Computed values

Calculations on the (100) face of PdCu5 intermetallic in Cmmm (5.5-Å-thick slab) with HSE yield a D(E) averaged from about 0.2 eV below to about 0.2 eV above EF of 0.272 states/eV per atom. With r²SCAN+D3(BJ), we obtain for Ga2Al2PAs3 in Pmm2 a calculated band gap Eg of 1.61 eV. Calculations on V(Al)[0] (next to 8 Al and 1 Fe) in LaFeAl11 intermetallic in P-1 (periodic cell with 26 atoms) with HSE yield a D(E) averaged from about 0.4 eV below to about 0.4 eV above EF of 0.358 states/eV per atom. With WC, we obtain for Au4Cu5 intermetallic in I4/mmm a D(E) averaged from about 0.4 eV below to about 0.4 eV above EF of 0.266 states/eV per atom. With SOGGA, we obtain for a neutral Co vacancy in CoPt6Ni5 in P4/mmm (48-atom cell) a D(E) averaged from about 0.4 eV below to about 0.4 eV above EF of 1.423 states/eV per atom, a spin polarization around the Fermi energy of -37.97 % and a maximum site-projected spin moment of 1.998 Bohr magnetons. With v2-sregTM, we obtain for Ti(Zr)[0] in ordered Zr0.5Ti0.5Zn2 in F-43m (periodic cell with 24 atoms) a D(E) averaged from about 0.4 eV below to about 0.4 eV above EF of 0.623 states/eV per atom, a spin polarization around the Fermi energy of -13.53 %, a total magnetization of the cell of 9.026 Bohr magnetons and a maximum site-projected spin moment of 0.991 Bohr magnetons. With r²SCAN, we obtain for F(i)[0] in beryllium hydride in I-42d (48-atom supercell, elemental reference states) an E_form of -2.10 eV. With vdW-DF-cx, we obtain for La3Pt4ZnCd3 in Cm (remark: doubtful: it includes the strain energy of another functional's geometry) an energy of mixing ΔE_mix (reference states: La3Pt4Zn4 and La3Pt4Cd4, both in space group Immm) of 3.587 meV/atom. With HSE, we obtain for Si substituting for B in Sr3B2O6 in R-3c (1 in 8) an a of 9.087 Å, a length of lattice vector c of 12.76 Å, a mean dopant–neighbour distance over the 3 closest atoms of 1.619 Å and a relative change in volume per atom of 1.554 %. Calculations on CuAgIn2Sn2Se8 in Imm2 with HSE yield a calculated band gap Eg of 0.69 eV. With PET-OMAD-S (machine-learned potential), we obtain for potassium indium bromide (K4InBr5) in I4/m a stiffness matrix element C44 of 4.17 GPa, a Poisson's ratio (Voigt–Reuss–Hill average) of 0.298, a polycrystalline longitudinal sound velocity of 2.838 km/s, a transverse wave speed cT in a polycrystalline solid of 1.523 km/s and a θD from elastic constants of 154.9 K. Calculations on the (010) surface of Li2BrI in Cm (8.6 Å film) with r²SCAN+D3(BJ)-ATM (remark: doubtful: it includes the strain energy of another functional's geometry) yield a surface energy σ of 0.24 J m⁻². With HISS, we obtain for the (11-20) face of BaIrNiCu intermetallic in R3m (6.3-Å-thick slab) (remark: doubtful: it includes the strain energy of another functional's geometry) a surface energy σ of 1.31 J m⁻². With vdW-DF-cx, we obtain for the (100) surface of AlAsO4 in Cmmm (12.0 Å film) (remark: doubtful: it includes the strain energy of another functional's geometry) a surface energy σ of 2.38 J m⁻². Calculations on francium thallium iodide (Fr2Tl3I5) in C2/m with GGA-PBEsol yield a calculated smallest direct gap of 2.698 eV. Calculations on the (101) face of barium strontium scandium oxide (BaSr2Sc2O6) in I4/mmm (4.0-Å-thick slab) with SCAN+rVV10 yield an IP of 4.76 eV. Calculations on W(Ag)[0] (next to 4 Ag, 6 Mo and 2 W) in WMoIrAg intermetallic in Pmm2 (periodic cell with 32 atoms) with r²SCAN yield a D(E) averaged from about 0.4 eV below to about 0.4 eV above EF of 0.681 states/eV per atom. Calculations on the (001) face of tantalum vanadium silicide (TaVSi) in Pnma (11.8-Å-thick slab) with r²SCAN yield an average nearest-neighbor distance of 2.487 Å, a slab thickness d between the centres of the outermost atoms of 10.21 Å and a shortest interatomic contact of 2.421 Å. With WC, we obtain for Sb(Te) (site 3 of 3) in ordered PbSe0.25Te0.75 in R-3m (16.7% Sb-doped) a calculated ε(lowest unoccupied) − ε(highest occupied) of 0.000 eV. Calculations on S(Se) in lead diselenide in I4/mcm (1/16 substitution) with r²SCAN yield an a of 6.456 Å, a length of lattice vector c of 7.793 Å, a mean nearest-neighbor distance dNN of the dopant site of 2.244 Å and a relative change in volume per atom of -0.790 %. With evGW@r²SCAN, we obtain for ordered W0.25Mo0.75S0.75Se1.25 in Pm a calculated widest band gap in the vicinity of the Fermi level of 1.321 eV and a calculated ε(lowest unoccupied) − ε(highest occupied) of 1.321 eV. Calculations on Ta(Sc) (6-fold site) in scandium monoxide in R-3m (12.5% Ta-doped) with LAK yield a calculated ε(lowest unoccupied) − ε(highest occupied) of 0.000 eV. Calculations on Au5Ag4In3 intermetallic in Cm with r²SCAN yield an a of 14.15 Å, a b-axis length of 3.401 Å and a length of lattice vector c of 10.62 Å. Calculations on UPd2Al3 intermetallic in P6/mmm with GGA-PBEsol (remark: not the ground state) yield an a of 5.312 Å and a length of lattice vector c of 4.187 Å. As measured, it has a = 5.365, c = 4.184 Å. With r²SCAN, we obtain for Fe(Ru) in calcium ruthenium oxide (Ca6RuO8) in Fm-3m (1/4 substitution) a D(E) averaged from about 0.4 eV below to about 0.4 eV above EF of 0.157 states/eV per atom, a spin polarization around the Fermi energy of -99.97 %, a total magnetization of the cell of 12 Bohr magnetons and a maximum site-projected spin moment of 4.057 Bohr magnetons. With GGA-PBEsol, we obtain for a (110) thin film of RhCo intermetallic (~9 Å slab cut parallel to {100} of the cubic parent structure, with Nb occupying the outermost Co sites) a net magnetization of 0.52 μ_B/atom. Calculations on Al5AsTeSe3 in Imm2 with r²SCAN-L yield a formation energy per atom of -0.37 eV/atom. Calculations on Y(i)[0] in YCu6O8Cl in Fm-3m (periodic cell with 32 atoms) with r²SCAN yield a max. displacement of host atoms of 1.859 Å. With PET-MAD-S 1.6+D3(BJ) (machine-learned potential), we obtain for the (010) face of ordered In0.5Ga0.5P0.5Sb0.5 in Cm (8.5-Å-thick slab) a surface energy σ of 0.65 J m⁻². With PBEsol+DMFT, we obtain for Fe5Ga2Al in I4/mmm a maximum long-time d-shell magnetic moment in the paramagnetic phase of 2.195 Bohr magnetons and a maximum instantaneous local moment of a d shell of 2.533 Bohr magnetons. With DD-RSH-CAM, we obtain for V(Mg)[0] (site 3 of 3) in Mg3S2Se in Cc (periodic cell with 48 atoms) a calculated widest band gap in the vicinity of the Fermi level of 2.460 eV, a total magnetization of the cell of 2 Bohr magnetons and a maximum site-projected spin moment of 0.607 Bohr magnetons. Calculations on N(i)[0] in Ti5Ir3 intermetallic in P63/mcm (periodic cell with 32 atoms) with LDA yield a D(E) averaged from about 0.4 eV below to about 0.4 eV above EF of 1.053 states/eV per atom.